Computed values

formula, space group, case, functional, remark, result, observed
Au6Sn2Bi3Sb, Amm2, +0.8% uniaxial strain along [001], vdW-DF2, -, density of states within about 0.4 eV of the Fermi level 0.426 states/eV per atom, -
CsHP2MoO9, P2_1/c, -, r2SCAN, -, lattice constant a 6.271 Å; lattice constant b 14.12 Å; density 3.313 g/cm³; mean distance to the nearest neighbour 1.601 Å; β of the conventional cell 99.79 °, "a = 6.265, b = 14.231, c = 9.67 Å (single crystal, single-crystal X-ray diffraction, on the paper's own axes)"
BAlPSb, Fmm2, -, HSE06, -, computed band gap 0.40 eV, -
Mn2Al3Ga3, Cmm2, -, PET-OMat-S (machine-learned potential), -, bulk modulus 105 GPa, -
Ba2Rh2Zn, C2/c, -, PBEsol+DMFT, -, largest lasting moment of a d shell in the paramagnet 0.030 μB; largest instantaneous moment of a d shell 0.959 μB; mass enhancement of the quasiparticles 1.067, -
Sc5PSe4, I4/m, +1.6% uniaxial deformation along [100], PBEsol, -, volume 19.6 Å³/atom, -
ZrPt5Ag2, I4/mmm, at the lattice parameters of ZrPt5Cu2, EAM (force field), -, bulk modulus 283 GPa, -
Pt7Al, Fm-3m, at 6 GPa, MEAM (force field), -, volume 14.5 Å³/atom, -
Ta2CrAg, P4/mmm, -, r2SCAN, -, density 13.31 g/cm³; mean distance to the nearest neighbour 2.703 Å; lattice constant a 3.095 Å; lattice constant c 6.795 Å; mean distance from the Ta site to its 13 nearest neighbours 2.885 Å, -
TiPtO4, P-42_1m, -, RPA@r2SCAN, doubtful: it includes the strain energy of another functional's geometry, energy relative to the P2/m order -3.472 meV/atom, -
B3Al4As6Sb, Imm2, -, PBEsol, -, density of states within about 0.4 eV of the Fermi level 0.082 states/eV per atom, -
NaHf2Cl6, P-31m, -, PBEsol, without LO-TO splitting, top optical phonon 294 cm-1, -
C4H14Br2CoN2O6, P2_1/c, -, PBEsol, -, volume 10.7 Å³/atom, -
Ca2MgRu2, Immm, -, PBEsol, -, bulk modulus 76 GPa, -
Ni5In2, Cccm, -1.5% biaxial strain in the (001) plane, PBEsol, -, volume 12.9 Å³/atom, -
Ba2Pt2Pd2P3, I-4m2, -, OFR2, -, density of states within about 0.2 eV of the Fermi level 0.450 states/eV per atom, -
NbW3Ni4Ge4, Pm, -, HSE06, -, volume 13.5 Å³/atom, -
ZrHf2SiC4, R3m, -, r2SCAN, -, density of states within about 0.2 eV of the Fermi level 0.127 states/eV per atom, -
LiCaH3, Pm-3m, -, PBEsol, without LO-TO splitting, top optical phonon 1261 cm-1, -
Al9Tl3N2, P-3m1, -, r2SCAN+D3(BJ), -, density of states within about 0.4 eV of the Fermi level 0.326 states/eV per atom, -
MgZn3W4S16, C2, -, PET-MAD-S 1.6 (machine-learned potential), -, lowest optical phonon at the zone centre (negative if imaginary) 21.79 cm⁻¹, -
Fr3RbCu4, Pmmm, ε_biax = -0.5% in the (001) plane, vdW-DF2, -, volume 44.9 Å³/atom, -
alpha-Sr2CrO4, I4/mmm, spins up-up-down, HSE03, doubtful, computed band gap 0.36 eV, "Sr2CrO4 (I4/mmm): band gap 0.3 eV (film, in-plane optical conductivity)"
NaBiW2S8, C2/m, -, PBEsol, doubtful, hole mass (harmonic mean over directions) 1.112 m_e, -